First-principles data

When diiron nitride (Fe2N) [P63/mmc, hexagonal] is calculated with r²SCAN, the transport spin polarisation P_t is 0.0 %, the lowest Drude plasma frequency in any crystal direction is 1.82 eV, the maximum plasma frequency over all directions is 1.82 eV, the resistivity scaling figure of merit ρ_0 × λ is 42.3 10⁻¹⁶ Ω m², the ρ_0λ along the optimal transport axis is 39.5 10⁻¹⁶ Ω m² and the resistivity × electron MFP, worst axis is 49.4 10⁻¹⁶ Ω m². We ran r²SCAN on Cd2InAlS4 [I-42m] and found that its average electron effective mass is 0.29 m_e. When Pd3Te2 [Cmcm, orthorhombic] is calculated with r²SCAN, the ΔE_f is -0.3 eV/atom. When CaNiO2 [Fd-3m, cubic] is calculated with r²SCAN+U, the magnetic moment per atom is 0.5 μ_B/atom. When Bi2AuGeSe5 [P2/m, monoclinic] is calculated with r²SCAN+rVV10, the theoretical density is 7.43 g/cc, the energy relative to competing phases is 86 meV/atom and the cohesive energy (E_coh) is 3.20 eV/atom. When CsAu(IO3)4 [C2, monoclinic] is calculated with r²SCAN, the theoretical density is 5.39 g/cc, the energy relative to competing phases is 5 meV/atom and the cohesive energy (E_coh) is 2.86 eV/atom. When La2Mg [P-3m1, trigonal] is calculated with r²SCAN, the average volume per atom is 32 A^3/atom. When CaPb [Pm-3m] is calculated with r²SCAN, the theoretical density is 6.82 g/cc, the energy relative to competing phases is 23 meV/atom, the cohesive energy (E_coh) is 3.09 eV/atom and the DOS(E_F) is 0.46 per eV per atom. We ran HSE06 with spin-orbit coupling on rhombohedral cesium germanium iodide and found that its single-axis share of the spin texture at the conduction band minimum in HSE06 is 50 %, its CB-edge spin splitting Δ_c from HSE06 is 46 meV, its energy gap E_g from the HSE06 hybrid functional with spin–orbit interaction is 0.99 eV, its HSE06 share of the spin texture along one axis near the VBM is 50 %, its HSE06 spin splitting at the valence band maximum is 0.000 meV and its Rashba spin-orbit coupling parameter at the bottom of the conduction band in HSE06 is 0.93 eV Å. Measurements on CsGeI3 (R3m) find a band gap of 1.6 eV. We ran r²SCAN on LiMgPt [F-43m, cubic] and found that its volume-normalized absorption cross-section of a small spherical particle in water, averaged over λ = 700–1350 nm is 7.7 μm² per μm³ and its volume-normalized absorption cross-section of a small spherical particle in water, averaged over λ = 400–700 nm is 25.4 μm² per μm³. We ran GGA-PBEsol on ReGa4 [Im-3m, cubic] and found that its Allen–Dynes logarithmic average frequency is 11.8 meV, its defect-free London length λ_L is 64 nm, its clean-limit coherence length is 130 nm, its spread of SC gap Δ(k) over the FS is 49 % and its λ_ep⟨(ħω)²⟩ is 140 meV². We ran r²SCAN+D4 on MoAsTeSe [P-3m1] and found that its average volume per atom is 24 A^3/atom. When SrAl2P2 [P63/mmc] is calculated with r²SCAN+rVV10, averaged at 300 K, the mean hole effective mass m_h* is 0.24 m_e. When Ti3Ir2Ga3 [P-62m, hexagonal] is calculated with r²SCAN, the calculated energy gap is 0.0 eV. When Sc5Ga3O12 [Ia-3d] is calculated with r²SCAN (remark: without LO-TO splitting), the highest-frequency Γ mode without LO–TO splitting is 773 cm^-1. When Th2CdTe [Fm-3m, cubic] (wavelength: 633, thickness: 10) is calculated with PBEsol, for the best-conducting or the mean polarisation, the lowest plasmon energy for the most conductive or the average polarisation is 13.94 eV.